CaBi4O9 (Cmc21)
functional: r2SCAN meta-GGA
formation enthalpy: -1.4 eV per atom

Fe5 Ni3 (Cmmm)
functional: r2SCAN meta-GGA
maximum atomic magnetic moment μ_max: 2.96 μ_B
magnetic polarization J: 2.07 T
absolute value of the spin polarization at E_F: 50 %
energy of the lowest non-ferromagnetic order relative to the ferromagnetic state: 100 meV per magnetic atom
lab value: Fe0.625Ni0.375 (alloy): saturation moment per atom 1.914 μB (2 K, mean moment, mainly fcc)

NiAs-type TiAs(20-21) slab (P6_3/mmc)
functional: r2SCAN+rVV10
specific surface energy: 1.7 J m⁻²

Be17 Ca12 O29(311) slab (F-43m)
functional: r2SCAN meta-GGA
remark: may be polar
specific surface energy: 1.6 J m⁻²

CsSnSbTe3 (P21/m)
functional: r2SCAN+rVV10
G-modulus: 12 GPa
Young's modulus of elasticity: 30 GPa

ordered Sn0.875Si0.125O2 (Immm)
functional: r2SCAN meta-GGA
calculated band gap: 1.9 eV

Nb2O2F3 (C2/c), (100) surface, slab: large
functional: r2SCAN meta-GGA
meta-GGA (r2SCAN) adsorption energy for *H: 0.39 eV

Co1 Sb1 Se1 (P2/m)
functional: DFT-LDA
G-modulus: 62 GPa
Young's modulus of elasticity: 158 GPa

TeSeO4 (Ima2), Mn on Se's site
functional: the study of a defect (r2SCAN, against HSE06's band edges)
energy of formation of the defect with the Fermi energy at the gap centre, in the growth limit that favours it: 1.93 eV

N1 W2 (P6_3/mmc), isolated Os solute atom
functional: r2SCAN meta-GGA
enthalpy of solution of Os: 0.43 eV
Os solution enthalpy at saturation: 0.49 eV
change in supercell volume due to one Os atom: -0.7 Å³

C14 YOs2
functional: r2SCAN+rVV10
G-modulus: 52 GPa
Young's modulus of elasticity: 145 GPa

Be2 O7 Rb2 Si2 (Pnn2)
functional: r2SCAN meta-GGA
volumetric mass density: 3.11 g/cm^3
energy relative to competing phases: -1 meV/atom
atomisation energy per atom: 5.76 eV per atom
lab value: density 3.2 g/cm³ (single crystal)

Cd1 Mg17 S18 Se18 Zn18 (P3m1)
functional: r2SCANh
bandgap calculated with spin–orbit coupling (SOC): 3.03 eV
volumetric mass density: 3.74 g/cm^3
energy relative to competing phases: 24 meV/atom

B4 S7 Sr1 (Pmn2_1)
functional: the study of doping limits (r2SCAN, against HSE06's band edges)
E_C − E_F at the n-type doping limit: 1.51 eV
Fermi-level limit for hole doping, measured upward from the top of the valence band: 0.35 eV
higher of the two doping limits, each measured into the gap from its band edge: 1.51 eV

Al1 Cu1 Li1 Mg1 (F-43m)
functional: r2SCAN meta-GGA
mean atomic volume: 15 Å^3/atom

BiZn2VO6 (P-1)
functional: HSE06 hybrid DFT
calculated band gap: 4.0 eV
lab value: band gap 2.4 eV (powder, diffuse reflectance)